Task: estimate the r2SCAN meta-GGA result for cobaltkieserite (CoSO<sub>4</sub>·H<sub>2</sub>O).
Answer: density 3.26 g/cm3, energy above the lowest-energy combination of other phases -25 meV atom⁻¹ and cohesive energy per atom 4.27 eV/atom
In the lab, it shows a density of 3.075 g/cm³.

Task: estimate the derived from G0W0 from HSE06 result for Rb<sub>3</sub>SeS<sub>2</sub> (P31m, trigonal) (start: HSE06).
Answer: E<sub>g</sub>(G0W0) − E<sub>g</sub>(HSE06) 1.55 eV

Task: estimate the r2SCAN+U result for Cs<sub>2</sub>TlNiO<sub>4</sub> (Aem2, orthorhombic).
Answer: atomic volume 21.1 Å³/atom

Task: estimate the r2SCAN+rVV10 result for LaPtSb (P6<sub>3</sub>mc, hexagonal).
Answer: density 9.62 g/cm3, energy above the lowest-energy combination of other phases 45 meV atom⁻¹, cohesive energy per atom 5.66 eV/atom and DOS at E<sub>F</sub> 0.07 per eV per atom

Task: estimate the r2SCAN meta-GGA result for LiBrF<sub>6</sub> (Fm-3m, cubic).
Answer: modulus of rigidity 16 GPa and E-modulus 41 GPa

Q: What does r2SCAN meta-GGA give for RbRh<sub>2</sub>O<sub>4</sub> (P2/m, monoclinic) (remark: the magnetic order is undecided)?
A: The largest local moment is 0.19 μB, the saturation magnetic polarisation J<sub>s</sub> is 0.00 T, the absolute spin polarisation at the Fermi level is 0.0 % and the energy by which FM order is favored over the best competing order is -1 meV per magnetic atom.

Q: What does r2SCAN+rVV10 give for TlAgHgTeSe (Pnma, orthorhombic) (treated as non-magnetic)?
A: The density is 8.75 g/cm3 and the cohesive energy per atom is 2.54 eV/atom.

Task: estimate the r2SCAN meta-GGA result for CdMnIrO<sub>6</sub> (P-31c, trigonal).
Answer: ΔE<sub>f</sub> -1.28 eV/atom

Q: What does r2SCAN+U give for Mg<sub>6</sub>CdV<sub>2</sub>O<sub>12</sub> (I4<sub>1</sub>/amd, tetragonal)?
A: The net spin moment is 0.00 μB/atom.

Q: What does DFT (PBE) give for Sc6FeSb2 (P-62m)?
A: The atomic volume is 21.9 Å³/atom.
As measured, it has a volume of 21.81 Å³/atom (diffraction).

Q: What does DFT (PBE) give for K<sub>2</sub>TiS<sub>3</sub> (Cmc2<sub>1</sub>, orthorhombic)?
A: The theoretical direct band gap is 1.22 eV.

Task: estimate the DD-RSH-CAM result for KHSO4 (P1).
Answer: theoretical minimum direct energy gap less the fundamental gap with the dielectric-dependent range-separated hybrid DD-RSH-CAM 0.16 eV

Q: What does r2SCAN meta-GGA give for Na<sub>2</sub>Mn(SO<sub>4</sub>)F<sub>2</sub> (C2/m, monoclinic) (element: Na)?
A: The binding energy averaged over all Na atoms in the crystal is 3.88 eV/atom, the average voltage for full Na extraction is 3.88 V, the ΔV/V<sub>0</sub> on Na insertion (V<sub>0</sub> = volume of the Na-free host) is 24.3 %, the ΔE vs. competing phases (all Na extracted) is 10 meV atom⁻¹ and the energy per unit mass of cathode active material vs. Na is 886 Wh/kg.

Q: What does a study of an altermagnet's splitting in HSE06 (with r2SCAN+U's k-mesh correction) give for CoMnO2(OH)2 (Fdd2)?
A: The average altermagnetic spin splitting (HSE06) is 0.065 eV.

Task: estimate the r2SCAN meta-GGA result for stannite Cu<sub>2</sub>CdSnSe<sub>4</sub>.
Answer: bulk elastic modulus 60 GPa

Task: estimate the r2SCAN meta-GGA result for C15 NpFe<sub>2</sub>.
Answer: atomic volume 15.7 Å³/atom
Experiment gives it a volume of 15.19 Å³/atom (diffraction).

Q: What does r2SCAN+rVV10 give for NaFe<sub>4</sub>S<sub>4</sub> (P2/m, monoclinic)?
A: The net spin moment is 0.00 μB/atom.

Task: estimate the HSE06 hybrid DFT result for Sr<sub>2</sub>InTaO<sub>6</sub> (P2<sub>1</sub>/c, monoclinic).
Answer: theoretical direct band gap 2.24 eV
As measured, it has a band gap of 3.84 eV (powder, diffuse reflectance).

Task: estimate the r2SCAN meta-GGA result for NiMnS<sub>2</sub> (Pmma, orthorhombic).
Answer: largest local moment 4.13 μB, saturation magnetic polarisation J<sub>s</sub> 0.00 T and energy by which FM order is favored over the best competing order -269 meV per magnetic atom

Task: estimate the r2SCAN meta-GGA result for EuIr<sub>3</sub>P (P4/nmm, tetragonal).
Answer: largest local moment 6.52 μB, saturation magnetic polarisation J<sub>s</sub> 0.00 T, absolute spin polarisation at the Fermi level 0.0 % and energy by which FM order is favored over the best competing order -13 meV per magnetic atom

Task: estimate the PET-MAD, in a cluster expansion on structures that the potential relaxed and DFT didn't result for Zr3Ti2Sb3S (P63/mcm) (pair: Ti Zr).
Answer: order–disorder T<sub>c</sub> (MLIP cluster expansion) 518 K, anti-site defect concentration at T = 1000 K (MLIP-trained CE) 35 % and ordering energy ΔE<sub>ord</sub> (CE trained on ML potential energies) 20 meV atom⁻¹

Q: What does r2SCAN meta-GGA give for YbNiIn<sub>2</sub> (Cmcm, orthorhombic)?
A: The bulk elastic modulus is 74 GPa.

Q: What does HSE06 hybrid DFT give for AgP<sub>2</sub> (P2<sub>1</sub>/c, monoclinic)?
A: The theoretical E<sub>g</sub> is 1.25 eV.

Q: What does DD-r2SCANH give for LiBeF3 (P21/c)?
A: The theoretical E<sub>g</sub> is 15.22 eV.

Q: What does r2SCAN+U fit to orders give for VTcCl6 (P312)?
A: The θ<sub>CW</sub> (fit to energies of magnetic configurations) is -323 K and the Néel temperature in the mean-field approximation from a fit to the energies of magnetic configurations is 257 K.

Q: What does r2SCAN+rVV10 give for Mn<sub>3</sub>Cl<sub>8</sub> (C2/m, monoclinic)?
A: The net spin moment is 0.00 μB/atom.

Q: What does HSE06 hybrid DFT give for Cs3CoF6 (Fm-3m)?
A: The theoretical direct band gap is 5.49 eV.

Q: What does DFT (PBEsol) give for Mg<sub>3</sub>Au (Pm-3m, cubic)?
A: The theoretical E<sub>g</sub> is 0.00 eV.

Task: estimate the r2SCAN meta-GGA result for ordered Ba<sub>0.5</sub>Sr<sub>0.5</sub>TiO<sub>3</sub> (P4mm, tetragonal).
Answer: density 5.57 g/cm3, energy above the lowest-energy combination of other phases 7 meV atom⁻¹ and cohesive energy per atom 6.45 eV/atom

Task: estimate the optB86b-vdW result for LiTiPtIn (F-43m, cubic).
Answer: ΔE<sub>f</sub> -0.66 eV/atom

Task: estimate the HSE06 hybrid DFT result for RaAg<sub>2</sub>SnSe<sub>4</sub> (I222, orthorhombic).
Answer: theoretical direct band gap 1.29 eV

Q: What does r2SCAN meta-GGA give for ordered ZrTa<sub>0.5</sub>Nb<sub>0.5</sub>B<sub>2</sub> (Pmm2, orthorhombic)?
A: The atomic volume is 12.4 Å³/atom.